(10-10)-oriented Ga<sub>3</sub>FeLa<sub>3</sub>Ge<sub>2</sub> surface in P-62m, film thickness 12.3 Å | DFT (PBEsol) | electron work function 3.0 eV
Ir<sub>2</sub>CaB<sub>2</sub>, (010)-oriented film, thickness ~9 Å, Gd replacing the outermost Ca atoms | DFT (r2SCAN) | electron work function 4.6 eV
(100)-oriented Sn<sub>3</sub>CuAu surface in P-1, film thickness 7.7 Å | hybrid DFT (HSE06) | electron work function 4.2 eV
(111)-oriented face-centered cubic Pd surface, film thickness 13.4 Å | optB88-vdW | electron work function 5.3 eV [measured: work function 5.44 eV ((111) face)]
LuNiAl2 in Cmcm, (001) surface, 16.9 Å film | DFT (r2SCAN) | electron work function 4.0 eV
(10-10)-oriented ZnV<sub>2</sub>N surface in P6<sub>3</sub>/mmc, film thickness 12.4 Å | DFT (r2SCAN) | electron work function 4.1 eV
(110)-oriented LaAsP surface in P2<sub>1</sub>/c, film thickness 10.1 Å | HSEsol+SOC | electron work function 3.7 eV
IrRu<sub>2</sub>Sc<sub>3</sub>, (10-10)-oriented film, roughly 8 Å in thickness, a {211} face of the cubic parent, outermost iridium substituted with cobalt | DFT (r2SCAN) (remark: doubtful) | electron work function 3.5 eV
(100)-oriented Ti<sub>3</sub>ZrGe<sub>2</sub> surface in I4mm, film thickness 3.7 Å | DFT (PBEsol) | electron work function 3.8 eV
Nb5Sn in Cmmm, (100) surface, 4.6 Å film | DFT (PBEsol) | electron work function 4.5 eV
(11-20)-oriented Y<sub>3</sub>PS<sub>2</sub> surface in P-3m1, film thickness 3.9 Å | DFT (PBEsol) | electron work function 2.8 eV
(10-10)-oriented Zn<sub>3</sub>Ni<sub>2</sub>PtZr<sub>3</sub> surface in P-62m, film thickness 18.0 Å | DFT (r2SCAN) | electron work function 3.8 eV
Fe8Co2Si in C2/m, (100) surface, 13.7 Å film | HSEsol | electron work function 4.2 eV
(0001)-oriented CdSb<sub>2</sub> surface in P-3m1, film thickness 21.9 Å | hybrid DFT (HSE06) | electron work function 5.1 eV
Mg8In3 in C2/m, (100) surface, 14.4 Å film | TM | electron work function 3.7 eV
(010)-oriented In<sub>5</sub>Rh<sub>6</sub>La surface in Cmmm, film thickness 13.6 Å | hybrid DFT (HSE06) | electron work function 4.5 eV
(10-11)-oriented Ni<sub>2</sub>Y<sub>2</sub>Se surface in R-3m, film thickness 13.4 Å | r2SCAN+rVV10 | electron work function 2.8 eV
(101)-oriented W<sub>4</sub>VNb<sub>5</sub> surface in P4/mmm, film thickness 9.4 Å | vdW-DF3-opt1 | electron work function 4.1 eV
YAl in Cmcm, (001) surface, 4.4 Å film | DFT (PBEsol) | electron work function 3.4 eV
Al<sub>2</sub>Co<sub>2</sub>Ti, (100)-oriented film, thickness ~11 Å, Ru replacing the outermost Al atoms | DFT (r2SCAN) (remark: doubtful) | electron work function 4.2 eV
(110)-oriented NbTi surface in P4/mmm, film thickness 7.2 Å | DFT (PBEsol) | electron work function 4.8 eV
Nb<sub>2</sub>HfGe, (001)-oriented film, thickness: approx. 8 Å, indexing: ordered cell, substitution: Zr for outermost Nb | HSE12s | electron work function 4.0 eV
(10-10)-oriented Zn<sub>3</sub>Mg<sub>6</sub>Sr<sub>2</sub> surface in P-62m, film thickness 7.4 Å | WC | electron work function 2.2 eV
Bi<sub>2</sub>GaIn, (110)-oriented film, thickness ≈ 13 Å, indices referred to the ordered cell | hybrid DFT (HSE06) | electron work function 4.1 eV